Computed values

Pd2Ag2Al(110) slab (space group No. 139), 8.2 Å film by DFT (r2SCAN) -> workfunction 4.46 eV
FeCo5Ni2 (space group No. 139) by r²SCAN+rVV10 (remark: doubtful: it includes the strain energy of another functional's geometry) -> ΔHf -0.01 eV per atom
SrCrMn2F8(010) slab (space group No. 65), 11.1 Å film by r²SCAN+rVV10 (remark: not the ground state) -> valence band maximum below the vacuum level 4.17 eV
L21 TiFe2Si(110) slab, 4.0 Å film by DFT (r2SCAN) (remark: doubtful) -> avg. NN distance rNN 2.384 Å, distance between the top and bottom atomic planes of the slab 2.576 Å, shortest nearest-neighbor distance 2.365 Å
In3Al3P5Sb (space group Pm), Fe substituting for Al (site 3 of 3), 1 in 6 by PBEsol+SOC (remark: doubtful: the moment doesn't fit the electron count, so bands are partly filled on this k-mesh) -> total magnetic moment per cell 4.33 μ_B, largest local spin magnetic moment μ_spin 3.204 μ_B, maximum absolute m_orb over all atomic sites 0.077 μ_B
Ca2PdZn4Si3 (space group P-4m2) by DFT (r2SCAN) -> average DOS within approximately ±0.4 eV of the Fermi level 0.291 states/eV per atom
Ba2In2O5 (space group No. 12) by MACE-MPA-0 (machine-learned potential) -> ΔHf -2.14 eV per atom
InGa3ScAlN6 (space group R3) by DFT (r2SCAN) -> electron effective mass 0.21 m_e
triclinic Ag2Mo2O7, Mg_Ag center (5-fold site), 1 in 8 by r²SCAN+rVV10 -> theoretical largest energy gap near the Fermi level 1.444 eV, theoretical energy separation between the highest filled and lowest empty states 0.000 eV; vs observed: undoped Ag2Mo2O7 (P-1): band gap 2.63 eV (diffuse reflectance)
TiSn3S5Se3 (space group No. 1), neutral v_S center (site 2 of 5), 24-atom cell by DFT-LDA -> average DOS within approximately ±0.4 eV of the Fermi level 0.167 states/eV per atom
GaAl2PAs2(100) slab (space group No. 71), 7.2 Å film by hybrid DFT (HSE06) (remark: doubtful: this k-mesh is coarse for a metal) -> workfunction 5.14 eV
Co2B (space group I4/mcm), Sb substituting for Co, 1 in 16 by DFT (r2SCAN) -> average DOS within approximately ±0.4 eV of the Fermi level 0.597 states/eV per atom, near-EF spin polarization -54.80 %, largest local spin magnetic moment μ_spin 1.584 μ_B
Co7Si (space group No. 225), Al_Si center, 1 in 4 by hybrid DFT (HSE06) (remark: doubtful: it includes the strain energy of another functional's geometry) -> substitution energy E_sub -0.01 eV
AuCuSeS3 (space group No. 11) by DFT (r2SCAN) -> harmonic mean of the directional hole effective masses 1.125 m_e
PdZn5 (space group Cmmm), (010) surface, 11.5 Å film by r²SCAN+SOC -> workfunction 4.44 eV
Zr2Ti2Nb2Ni9 (space group No. 1) by DFT (PBEsol) -> ΔHf -0.26 eV per atom